When rhombohedral IrNi$_2$Cu$_2$ in R-3m is calculated with PET-OMat-S (machine-learned potential), the elastic modulus C$_{44}$ is 75.55 GPa, the Hill-averaged Poisson ratio is 0.300, the aggregate compressional wave velocity V$_P$ is 5.097 km/s, the S-wave velocity of the polycrystalline material is 2.722 km/s and the θ$_D$^el is 393.5 K.

When rhombohedral CdGa$_2$O$_4$ in R3m is calculated with GFN1-xTB (tight binding) (remark: doubtful: the cell is unstable against strain in DFT), the elastic modulus C$_{44}$ is 7.50 GPa, the Hill-averaged Poisson ratio is 0.396, the aggregate compressional wave velocity V$_P$ is 3.459 km/s, the S-wave velocity of the polycrystalline material is 1.437 km/s and the θ$_D$^el is 203.7 K.

When rhombohedral Eu$_2$ZnAl$_3$ in R-3m is calculated with MACE-MPA-0 (machine-learned potential), the elastic modulus C$_{44}$ is 45.39 GPa, the Hill-averaged Poisson ratio is 0.160, the aggregate compressional wave velocity V$_P$ is 4.415 km/s, the S-wave velocity of the polycrystalline material is 2.809 km/s and the θ$_D$^el is 329.7 K.

We ran MACE-MPA-0 (machine-learned potential) on tetragonal TiWRuAl$_2$ in I4mm and found that its elastic modulus C$_{44}$ is 102.1 GPa, its Hill-averaged Poisson ratio is 0.304, its aggregate compressional wave velocity V$_P$ is 6.097 km/s, its S-wave velocity of the polycrystalline material is 3.235 km/s and its θ$_D$^el is 436.8 K.

When Co3Ge2Se2 in R-3m is calculated with PET-OMat-S (machine-learned potential), the elastic modulus C$_{44}$ is 59.87 GPa.

When CsCl-type CoAl is calculated with DFT-PBEsol, the elastic modulus C$_{44}$ is 152.3 GPa, the Hill-averaged Poisson ratio is 0.246, the aggregate compressional wave velocity V$_P$ is 7.456 km/s, the S-wave velocity of the polycrystalline material is 4.328 km/s and the θ$_D$^el is 638.3 K. As measured, CoAl (Pm-3m) has a Debye temperature of 630 K (calorimetric, adiabatic low-temperature calorimetry).

We ran PET-OMat-S (machine-learned potential) on LaAgSb2 in P4/nmm and found that its elastic modulus C$_{44}$ is 32.85 GPa, its Hill-averaged Poisson ratio is 0.266, its aggregate compressional wave velocity V$_P$ is 3.655 km/s, its S-wave velocity of the polycrystalline material is 2.064 km/s and its θ$_D$^el is 228.3 K. As measured, it has a Debye temperature of 260 K (layered tetragonal Sb-square-net structure, single crystal, calorimetric, relaxation calorimetry).

We ran PET-MAD-S 1.6 (machine-learned potential) on tetragonal HgH$_2$ in P4$_2$/mnm and found that its elastic modulus C$_{44}$ is 3.52 GPa and its Hill-averaged Poisson ratio is 0.293.

We ran PET-OMat-S (machine-learned potential) on trigonal Cd$_2$Zn$_2$S$_3$Se in P3m1 and found that its elastic modulus C$_{44}$ is 18.88 GPa, its Hill-averaged Poisson ratio is 0.326, its aggregate compressional wave velocity V$_P$ is 4.311 km/s, its S-wave velocity of the polycrystalline material is 2.192 km/s and its θ$_D$^el is 253.6 K.

When tetragonal SrCaCu$_2$O$_4$ in P4/mmm is calculated with MACE-MPA-0 (machine-learned potential), the elastic modulus C$_{44}$ is 39.60 GPa, the Hill-averaged Poisson ratio is 0.263, the aggregate compressional wave velocity V$_P$ is 6.191 km/s, the S-wave velocity of the polycrystalline material is 3.510 km/s and the θ$_D$^el is 496.2 K.

We ran SevenNet-l3i5 (machine-learned potential) on tetragonal TaTeF$_2$ in P4/mmm and found that its elastic modulus C$_{44}$ is 17.69 GPa, its Hill-averaged Poisson ratio is 0.313, its aggregate compressional wave velocity V$_P$ is 4.661 km/s, its S-wave velocity of the polycrystalline material is 2.430 km/s and its θ$_D$^el is 285.1 K.

We ran MACE-MPA-0 (machine-learned potential) on Cu4BN2Cl in P4/mmm and found that its elastic modulus C$_{44}$ is 6.79 GPa.